Simulation summary

| compound | space group | case | functional | remark | mean atomic volume [A^3/atom] | lab value |
|---|---|---|---|---|---|---|
| NbCu2Al3 | P4/mmm | - | PET-OMAD-S (machine-learned potential) | - | 14.1 | - |
| Cd₂HgZnSe₂S₂ | Pmm2, orthorhombic | - | GGA-PBEsol | - | 25.0 | - |
| C₅Si₃ | Pm, monoclinic | - | MACE-MPA-0 (machine-learned potential) | - | 9.4 | - |
| Hf₂WAl₃ | R-3m, rhombohedral | -1.5% [0001] uniaxial strain | HSE06 | - | 17.4 | - |
| WRh₄ | I4/mmm, tetragonal | - | LDA | - | 13.7 | - |
| Mg₃NSb | Pm-3m, cubic | under an applied pressure of 2 GPa | r²SCAN | - | 16.0 | - |
| InGaAl₄P₂As₄ | Cm, monoclinic | (100)-plane biaxial strain: +1% | GFN1-xTB (tight binding) | - | 22.6 | - |
| Rb₂S | P4₂/mnm, tetragonal | - | HSE06 | - | 47.5 | Rb2S (Fm-3m): volume = 37.31 Å³/atom (diffraction) |
| MgHg₃S₂Te₂ | R3m, rhombohedral | (0001)-plane biaxial strain: +1% | r²SCAN | - | 30.5 | - |
| NiCu₂Al₃ | Cmmm, orthorhombic | - | r²SCAN | - | 12.4 | - |
| YZrGe | P4/nmm | - | HSE06 | - | 23.2 | - |
| K2PtS2 | Immm | - | PET-OMAD-S (machine-learned potential) | - | 23.6 | volume = 23.82 Å³/atom (diffraction) |
| K2MgZnAs2 | P-4m2 | - | r²SCAN | - | 25.3 | - |
| Sc₂Co₃Ga | R-3m, rhombohedral | -0.5% [1-100] uniaxial strain | PET-OMat-S (machine-learned potential) | - | 14.2 | - |
| C54 TiSi2 | Fddd | +1% biaxial strain in the (010) plane | GGA-PBEsol | - | 14.0 | unstrained TiSi2 (Fddd): volume = 14.14 Å³/atom (diffraction) |
| L12 CrPd3 | Pm-3m | - | HSE03 | doubtful | 15.0 | - |
| ZrRuFeSn | F-43m, cubic | - | r2SCAN+rVV10 | - | 15.7 | - |
| 1T-HfS₂ | P-3m1, trigonal | under an applied pressure of 4 GPa | PET-OMat-S+D3(BJ) (machine-learned potential) | - | 19.9 | - |
| Zr3SeS5 | R3 | -0.5% biaxial strain in the (0001) plane | LDA | - | 21.3 | - |
| Fe₂CoB₂ | P2/m, monoclinic | - | PET-OMat-S (machine-learned potential) | - | 8.7 | - |
| ReVS₃Se | P3m1, trigonal | - | LDA | - | 16.2 | - |
| BaSrPt2Ge6 | Amm2 | - | HSE06 | - | 21.0 | - |
| YTaSb | P4/nmm, tetragonal | - | r²SCAN | - | 23.2 | - |
| HfTi₃N₄ | Pm-3m, cubic | - | GGA-PBEsol | - | 9.9 | - |